{"compound": "TaRh", "space_group": "P4/mmm", "method": "DFT-PBEsol", "G [GPa]": 96, "Young's modulus [GPa]": 255}
{"compound": "AlS", "space_group": "P63/mmc", "method": "r2SCAN+rVV10", "ΔEf [eV per atom]": -1.01}
{"compound": "Y6MnBi2", "space_group": "P-62m", "method": "DFT-r2SCAN", "ΔEf [eV per atom]": -0.58}
{"compound": "CsNaTe", "space_group": "P4/nmm", "method": "HSEsol", "computed lowest direct bandgap [eV]": 2.93, "computed band gap including spin-orbit coupling [eV]": 2.55, "mass density [g/cm³]": 4.02, "formation energy with respect to competing phases [meV per atom]": -47}
{"compound": "defect chalcopyrite zinc gallium telluride", "system": "(110) surface plane", "method": "r2SCAN+rVV10", "remark": "may be polar", "surface formation energy [J/m²]": 0.56}
{"compound": "SmGa2", "space_group": "P6/mmm", "method": "DFT-PBEsol", "mass density [g/cm³]": 7.63, "formation energy with respect to competing phases [meV per atom]": -50, "density of states at the Fermi level [per eV per atom]": 0.41}
{"compound": "Ga2SnTe", "space_group": "I-42d", "method": "the study of doping limits (r2SCAN, against HSE06's band edges)", "n-type pinning energy below the CBM [eV]": 0.05, "p-type doping limit relative to the valence band maximum [eV]": -0.13}
{"compound": "rutile MgF2", "space_group": "P42/mnm", "method": "r2SCAN+rVV10", "volume [Å³ per atom]": 10.8, "measured": "volume = 10.87 Å³/atom (diffraction)"}
{"compound": "Sc4CSb2", "space_group": "I4/mmm", "system": "(001) surface plane", "method": "the study of adsorption in BEEF-vdW (on RPBE's structures)", "BEEF-vdW ensemble uncertainty in the O adsorption energy [eV]": 0.45}
{"compound": "Bi2Sn3Te6", "space_group": "R-3m", "method": "r2SCAN+rVV10", "degree of elongation of the equilibrium particle shape": 1, "ECS flatness": 2.455, "surface area fraction of the dominant form on the equilibrium crystal shape [%]": 51, "surface energy weighted by Wulff facet area fractions [J/m²]": 0.28, "formation energy of a 5 nm nanoparticle [eV per atom]": -0.193, "equilibrium crystal shape (ECS) sphericity Ψ": 0.81}
{"compound": "InZr4Te8", "space_group": "R-3m", "method": "DFT-r2SCAN", "magnetic moment [μ_B/atom]": 0.00}
{"compound": "CaGdO2", "space_group": "R-3m", "method": "BEEF-vdW", "magnetic moment [μ_B/atom]": 0.00}
{"compound": "1T-chromium diselenide", "system": "NSP calculation", "method": "r2SCAN+rVV10", "ΔEf [eV per atom]": -0.30}
{"compound": "SbTeSe4", "space_group": "P2/m", "method": "optB88-vdW", "mass density [g/cm³]": 5.67, "formation energy with respect to competing phases [meV per atom]": 45, "density of states at the Fermi level [per eV per atom]": 0.39}
{"compound": "LiMgGa2", "space_group": "I4/mmm", "method": "r2SCAN+rVV10", "compression modulus [GPa]": 53}
{"compound": "Ag8Mg3PdGa4F28", "space_group": "P1", "method": "DFT-r2SCAN", "remark": "the magnetic order is undecided", "largest atom-resolved magnetic moment [Bohr magnetons]": 1.43, "μ0M [T]": 0.04, "E(lowest non-FM order) − E(FM) [meV per magnetic atom]": 0.0}
{"compound": "CuAu-ordered GaAlAs2", "space_group": "P-4m2", "method": "DFT-HSE06", "computed lowest direct bandgap [eV]": 1.88, "computed band gap including spin-orbit coupling [eV]": 1.71, "mass density [g/cm³]": 4.46, "formation energy with respect to competing phases [meV per atom]": 4}
{"compound": "Heusler Co2FeSi", "system": "(110) surface plane", "method": "RPBE", "remark": "on (110), nearest to Fe", "RPBE energy barrier for dissociative chemisorption of H2(g) [eV]": 0.08}
{"compound": "Ta2Pd5Pt5", "space_group": "C2/m", "method": "DFT-r2SCAN", "G [GPa]": 92, "Young's modulus [GPa]": 243}
{"compound": "ZrGa2-type TiAl2", "method": "DFT-r2SCAN", "compression modulus [GPa]": 118}
{"compound": "Ca7Mg4VO12", "space_group": "P3m1", "method": "PBE0", "magnetic moment [μ_B/atom]": 0.00}
{"compound": "NiCu8", "space_group": "P-3m1", "method": "DFT-r2SCAN", "compression modulus [GPa]": 170}
{"compound": "Rh2VSn", "space_group": "I4/mmm", "method": "DFT-r2SCAN", "volume [Å³ per atom]": 15.2, "measured": "volume = 15.04 Å³/atom (diffraction)"}
{"compound": "Sc3HgN", "space_group": "Pm-3m", "system": "(110) surface plane", "method": "DFT-r2SCAN", "work function [eV]": 2.64}